According to DFT-r2SCAN, Sc3Zr2C2N2 [R-3m] (no spin) has a ΔEf of -1.33 eV per atom. According to r2SCAN+rVV10, tetragonal AgZn2BO4 [I-42m, No. 121] has a ΔEf of -1.67 eV per atom. At the r2SCAN+rVV10 level, trigonal titanium niobium thallium carbide Ti3NbTl2C2 [P3m1, No. 156] shows a ΔEf of -0.65 eV per atom. According to DFT-r2SCAN, orthorhombic zinc orthotitanate (Zn2TiO4) [Imma, No. 74] has a ΔEf of -2.34 eV per atom. When Zn2TiO4 (spinel, Fd-3m) is measured, the formation enthalpy is -1652.1 kJ/mol (298.15 K). At the DFT-r2SCAN level, tetragonal barium copper scandium oxide Ba2CuScO4 [P4/mmm, No. 123] shows a ΔEf of -2.80 eV per atom. According to r2SCAN+rVV10, CdInBr3 [Pnma] has a ΔEf of -0.93 eV per atom. At the DFT-r2SCAN level, tetragonal copper beryllium gallium sulfide CuBe2GaS4 [I-42m, No. 121] shows a ΔEf of -0.94 eV per atom. According to HSEsol, monoclinic Zn8Ge8Sb15As [C2, No. 5] has a ΔEf of -0.05 eV per atom. According to r2SCAN+rVV10, monoclinic silver rhodium tin selenide Ag32RhSn7Se32 [Cm, No. 8] has a ΔEf of -0.18 eV per atom. At the r2SCAN+U+rVV10 level, Ag2MoO4 [Fd-3m] shows a ΔEf of -1.21 eV per atom. In experiments on it, the formation enthalpy is -200.4 kcal/mol. At the r2SCAN+rVV10 level, Ti3NiZn2 [P4mm] shows a ΔEf of -0.27 eV per atom. At the r2SCAN+rVV10 level, monoclinic thallium mercury selenide Tl2Hg3Se4 [C2/c, No. 15] shows a ΔEf of -0.33 eV per atom. At the r2SCAN+rVV10 level, wurtzite beryllium telluride (NM calculation) shows a ΔEf of -0.45 eV per atom. At the r2SCAN+rVV10 level, chalcopyrite copper indium telluride shows a ΔEf of -0.33 eV per atom. In the lab, CuInTe2 (I-42d) shows a formation enthalpy of -107.1 kJ/mol, or -0.2775 eV/atom. According to DFT-r2SCAN, hexagonal nickel phosphide Ni5P2 [P63cm, No. 185] has a ΔEf of -0.46 eV per atom. Experiment gives Ni5P2 (phase not stated) a formation enthalpy of -97.7 kcal/mol, or -0.605 eV/atom (298 K). According to DFT-r2SCAN, monoclinic yttrium zirconium nitride Y3ZrN4 [C2/m, No. 12] has a ΔEf of -1.97 eV per atom. According to vdW-DF3-opt2, trigonal tin ditelluride (SnTe2) [P-3m1, No. 164] has a ΔEf of -0.13 eV per atom. At the r2SCAN+rVV10 level, orthorhombic Rh-Pd-Bi compound RhPd2Bi [Pmma, No. 51] shows a ΔEf of -0.15 eV per atom. At the DFT-r2SCAN level, ThNi5Si3 [Cmcm] shows a ΔEf of -0.69 eV per atom. At the DFT-HSE06 level, monoclinic lanthanum aluminum vanadium oxide La24Al7VO48 [Cm, No. 8] shows a ΔEf of -3.46 eV per atom. According to r2SCAN+rVV10, orthorhombic lanthanum zinc antimonide La6ZnSb15 [Imm2, No. 44] has a ΔEf of -0.87 eV per atom. According to DFT-r2SCAN, Hf2Ta2C3 [C2/m] has a ΔEf of -0.88 eV per atom. At the r2SCAN+rVV10 level, monoclinic barium indium nitride Ba19In9N9 [C2/m, No. 12] shows a ΔEf of -0.66 eV per atom. At the DFT-r2SCAN level, Na3Sr9Ag2 [P-3m1] shows a ΔEf of -0.03 eV per atom. At the r2SCAN+rVV10 level, Mg3ZnS4 [P-43m] shows a ΔEf of -1.47 eV per atom. According to r2SCAN+rVV10, monoclinic Ba2ZnSi2O7 [C2/c, No. 15] has a ΔEf of -3.05 eV per atom. According to DFT-r2SCAN, zinc-blende InP [F-43m] has a ΔEf of -0.38 eV per atom. Experiment gives it a formation enthalpy of -75 kJ/mol, or -0.39 eV/atom (298 K, thermochemical tables). According to DFT-HSE06, alforsite (barium chlorophosphate) has a ΔEf of -3.02 eV per atom. According to DFT-HSE06, orthorhombic barium metaniobate (BaNb2O6) [C2221, No. 20] has a ΔEf of -2.95 eV per atom. At the r2SCAN+rVV10 level, ZrPd6Bi [P4/mmm] shows a ΔEf of -0.54 eV per atom. At the r2SCAN+rVV10 level, hexagonal strontium antimonide Sr5Sb3 [P63/mcm, No. 193] shows a ΔEf of -1.22 eV per atom. According to DFT-r2SCAN, ZrTi2S [Cmcm] has a ΔEf of -0.97 eV per atom.